First-principles data

1. 1T-TiSe₂: rev-vdW-DF2 average volume per atom 21.4 Å3/atom; vs experimental value: volume 21.60 Å³/atom (diffraction)
2. MnTe (manganese telluride) (I4̄m2): HSE06 net magnetization 0.00 μB per atom
3. Cd₄Sn₂STe₅ (P3m1): TASK density of states N(E) averaged over approximately EF ± 0.4 eV 0.108 states/eV per atom
4. Sr3Au2Sn3Pb (P1), Cm order with 67% unlike pairs: HSE06 (remark: doubtful: it includes the strain energy of another functional's geometry) E − E(Cm order, 33% unlike pairs) -9.409 meV per atom
5. ZnCdGe₂P₃As (P1): WC (remark: doubtful: it includes the strain energy of another functional's geometry) formation energy -0.12 eV atom⁻¹
6. Li₂HgGeS₂Se₂ (Fmm2), biaxially strained by +2% in the (001) plane, cell otherwise fixed: r2SCAN ΔE vs. the undeformed cell 5.292 meV per atom, average in-plane stress (σxx + σyy)/2 (tensile > 0) 1.769 GPa
7. TeO₂ (C2/c): r²SCAN+rVV10 directionally averaged hole effective mass (harmonic mean) 0.965 m_0
8. intermetallic Cr₃PtAu₄ (P2/m): r2SCAN average volume per atom 16.3 Å3/atom
9. Ba₄SiBr₄ (C2/m): PET-MAD-S 1.6 (machine-learned potential) (remark: without LO-TO splitting) highest phonon wavenumber at q = 0 (without LO–TO splitting) 228 cm⁻¹
10. Ga₄NP₃ (P3m1), under uniaxial strain of +1% in the [11̄00] direction: r2SCAN average volume per atom 18.1 Å3/atom
11. intermetallic TiNb₆In (Amm2): r2SCAN lattice parameter a 3.370 angstrom, b-axis lattice constant 9.303 angstrom, lattice parameter c 9.324 angstrom, calculated density 8.181 g/cm3, avg. NN distance rNN 2.819 angstrom, shortest Ti–neighbor distance in the first coordination shell 2.764 angstrom
12. Ga₃Ge₂ (gallium germanide) (R3̄m), in the unit cell of Ga₃Sn₂: PBEsol avg. NN distance rNN 2.778 angstrom, mean Ge-site bond distance (CN = 6) 2.762 angstrom
13. CdHg₃S₄ (cadmium mercury sulfide) (P4̄3m), +3% (110) biaxial strain: r²SCANh calculated bandgap energy 0.53 eV
14. GaSCl (R3m), in the unit cell of AlSCl: HSE06+D3 avg. NN distance rNN 2.184 angstrom, mean Ga-site bond distance (CN = 4) 2.266 angstrom
15. Bi₂GeN₂O₂ (P3̄m1): vdW-DF-C09 directionally averaged hole effective mass (harmonic mean) 0.975 m_0
16. Ba₃Sr₃Pb₂SbGe₃ (C2), +1% (010) biaxial strain: SevenNet-l3i5 (machine-learned potential) ΔE vs. the undeformed cell 0.960 meV per atom, average in-plane stress (σxx + σyy)/2 (tensile > 0) 0.423 GPa